{"compound": "Sn2TaS4Se2", "space_group": "C2/m, No. 12", "method": "r2SCAN+D3(BJ)-ATM", "remark": "doubtful: it includes the strain energy of another functional's geometry", "formation energy [eV per atom]": -0.69}
{"compound": "Mo4ZrY", "space_group": "F-43m, No. 216", "system": "neutral Y vacancy (V_Y), 24-atom cell, from the pure elements", "method": "DFT-PBEsol", "formation energy [eV]": 4.95}
{"compound": "Ca2CdSb2", "space_group": "Cmc21", "method": "DFT-PBEsol", "volume [Å³ per atom]": 28.5, "expt.": "Ca2CdSb2 (Pnma): volume 29.25 Å³/atom (120 K, diffraction)"}
{"compound": "MoW2N3(11-20)", "space_group": "P-6m2, No. 187", "system": "8.5 Å film", "method": "DFT-PBEsol", "work function [eV]": 4.51}
{"compound": "Ga5In4Zn", "space_group": "P1, No. 1", "system": "Cd dopant on a Ga site (Cd_Ga) (site 1 of 5), 1 in 15", "method": "DFT-r2SCAN", "density of states within about 0.4 eV of the Fermi level [states/eV per atom]": 0.380}
{"compound": "Zn2ZrY(110)", "space_group": "P4/mmm, No. 123", "system": "4.8 Å film", "method": "HISS", "computed band gap [eV]": 0.00}
{"compound": "Ni3Ti-type Pd3Ti", "system": "Sr dopant on a Ti site (Sr_Ti) (site 2 of 2), 1 in 12", "method": "DFT-r2SCAN", "density of states within about 0.4 eV of the Fermi level [states/eV per atom]": 0.255}
{"compound": "Hg3CdSTe3", "space_group": "Amm2, No. 38", "system": "As dopant on a S site (As_S), 1 in 4", "method": "r2SCAN+SOC", "remark": "doubtful: it includes the strain energy of another functional's geometry", "substitution energy [eV]": 0.95}
{"compound": "ScFeSi", "space_group": "P4/nmm", "system": "(100) surface, 11.7 Å film", "method": "DFT-PBEsol", "magnetic moment [μB per atom]": 0.16}
{"compound": "Sn3Au2Pd", "space_group": "R-3c, No. 167", "system": "Ag dopant on a Pd site (Ag_Pd), 1 in 4", "method": "WC", "density of states within about 0.4 eV of the Fermi level [states/eV per atom]": 0.360}
{"compound": "Hf4O", "space_group": "R-3, No. 148", "system": "neutral Hf vacancy (V_Hf) (13-fold site), 30-atom cell, O-rich", "method": "DFT-PBEsol", "remark": "doubtful", "formation energy [eV]": 1.64}
{"compound": "MgZr3Ru4", "space_group": "C2/m", "method": "DFT-PBEsol", "volume [Å³ per atom]": 16.3}
{"compound": "Zr8N2O(010)", "space_group": "C2/m, No. 12", "system": "3.8 Å film", "method": "DFT-HSE06", "density of states within about 0.2 eV of the Fermi level [states/eV per atom]": 0.590}
{"compound": "Al4PAs2Sb", "space_group": "I-4", "method": "GFN1-xTB (tight binding)", "elastic Debye temperature [K]": 318.7}
{"compound": "Ti9VSi6", "space_group": "P312", "system": "neutral O interstitial, 32-atom cell", "method": "DFT-r2SCAN", "density of states within about 0.4 eV of the Fermi level [states/eV per atom]": 0.591}
{"compound": "ordered Sc0.75Ga0.25N", "space_group": "Pmmm, No. 47", "system": "Si dopant on a N site (Si_N) (site 4 of 5), 6.25% Si", "method": "DFT-HSE06", "remark": "doubtful", "net spin moment of the cell [μB]": 0.333, "largest spin moment on one atom [μB]": 0.115}